DFT results

crystal  symmetry  case  functional  volume [Å³ per atom]  lab value
Rb2SiTe3  C2/m, No. 12  -  DFT (r2SCAN)  42.1  -
BaSi3  I4/mmm, No. 139  non-spin-polarized  DFT (r2SCAN)  22.3  -
Ag3CuF5  P4/mbm, No. 127  -  DFT (r2SCAN)  13.6  -
MnRuOs  Amm2, No. 38  -  DFT (PBE)  13.1  -
KLi2WO3F3  Immm, No. 71  -  r²SCAN+rVV10  12.3  -
Sr2BeN2  R-3m  -  DFT (r2SCAN)  20.3  -
KSO4  P-1, No. 2  -  r²SCAN+rVV10  14.4  volume 14.60 Å³/atom (diffraction)
tetragonal Mn2PtSn  -  -  DFT (PBE)  15.8  -
NaBO2  I-42d, No. 122  -  DFT (r2SCAN)  8.4  NaBO2 (R-3c): volume 11.08 Å³/atom (diffraction)
YCu3S3  R-3  -  hybrid DFT (HSE06)  17.8  -
Mg2PtSi  P63/mmc, No. 194  -  DFT (r2SCAN)  16.9  volume 16.73 Å³/atom (diffraction)
Na2IrTeO6  R3, No. 146  -  DFT (r2SCAN)  12.7  -
BaS  Pm-3m  -  r²SCAN+rVV10  27.7  BaS (Fm-3m): volume 32.58 Å³/atom (diffraction)
Zr3Co  Cmcm, No. 63  -  DFT (PBE)  19.8  volume 19.83 Å³/atom (diffraction)
BiCoO3  Cc  -  r²SCAN+U  12.2  -
Zr3Pb  Pm-3m  -  DFT (PBE)  23.0  -